Compound  Symmetry  Case  Theory  Remark  Result  experimental value
C6H3Cl3  C2/c  under biaxial strain of -0.8% in the (001) plane  r2SCAN+rVV10  -  hole mass (harmonic mean over directions) 1.812 m_e; energy relative to the unstrained cell 0.190 meV/atom; mean in-plane stress, positive in tension -0.267 GPa  -
fluorite-type silicon dioxide  -  -  GW (G0W0 from HSE06)  -  calculated band gap 4.00 eV  SiO2 (phase not stated): band gap 9.0 eV (indirect)
YAl5B2N8  P3m1  -  PET-OMat-S (machine-learned potential)  -  formation energy -1.03 eV per atom  -
CoNiAgSb4  C2/m  under biaxial strain of -0.5% in the (010) plane  r²SCAN  -  lattice constant a 18.61 Å; lattice constant b 4.254 Å; lattice constant c 7.309 Å; density 8.243 g/cm³; mean distance to the nearest neighbour 2.639 Å; shortest distance from Co to its first shell of neighbours 2.573 Å  -
GaBiTe  Pnma  -  PBEsol  -  electron effective mass 0.15 electron masses  -
MgCN2 (magnesium carbodiimide)  I-42d  -  PBEsol  -  calculated band gap 4.08 eV  -
B2Al4P3Sb3  P-4m2  -  mTASK  -  calculated band gap 0.24 eV  -
AgSbSn  R-3m  -  PET-OMat-S (machine-learned potential)  doubtful: it relaxed to a cell whose proportions differ from the given one's by over 8%  lowest optical phonon at the zone centre (negative if imaginary) 33.94 cm⁻¹  -
Cu8Ga  I4/mmm  -  r2SCAN+SOC  -  formation energy -0.04 eV per atom  -
CS2 (carbon disulphide)  P42/mnm  1 GPa  r2SCAN+D3(BJ)  -  lowest optical phonon at the zone centre (negative if imaginary) 71.45 cm⁻¹  -
BaFeTeO6  P312  -  r²SCAN  -  bulk modulus 105 GPa  -
C4H4N2O3  P-1  6 GPa  HSE06+D3  -  volume 7.5 Å³ per atom  C4H4N2O3 (P-1) at ambient pressure: volume 9.08 Å³/atom (150 K, diffraction)
FeCo3Ni2  Amm2  -  r²SCAN  -  volume 10.9 Å³ per atom  -
CoAu3Ni3  Imm2  -  HSE06  -  magnetic moment 0.69 μB per atom  -
C6H22F4N2Sn  P-1  -  r²SCAN  -  mean electronic relative permittivity 2.265; long-wavelength refractive index (mean over directions) 1.505  -
BaYZn2Ga2  P-3m1  -  LDA  -  density of states within about 0.2 eV of the Fermi level 0.480 states/eV per atom  -
In2Al4As3P3  P3m1  under biaxial strain of -1.5% in the (0001) plane  r²SCAN  -  electron effective mass 0.33 electron masses  -
Hf2ZrSn2Se10  P-3m1  under biaxial strain of -2% in the (0001) plane  HSE06+D3  -  strain normal to the (0001) plane 0.973 %  -
Al5GaAs5Se  P1  lattice parameters set to ScAl5As5Se values  HSE06  -  calculated band gap 0.00 eV  -
Li2PbCrO4  I-42m  -  AM05+U  -  magnetic moment 0.25 μB per atom  -
Ni2Si  Fm-3m  on the lattice of Pd2Si  optB86b-vdW  -  magnetic moment 0.00 μB per atom  -
Ba2BiCl  R-3m  -  HSE06  -  calculated band gap 1.40 eV  -
Pt2CoAl3  P4/mmm  -  PET-OMat-S (machine-learned potential)  -  bulk modulus 180 GPa  -
Nb3Au  Pm-3n  +1.5% uniaxial strain along [001], other dimensions held  r²SCAN  -  density of states within about 0.2 eV of the Fermi level 1.448 states/eV per atom; energy relative to the unstrained cell 3.779 meV/atom; uniaxial stress, positive in tension 4.954 GPa  -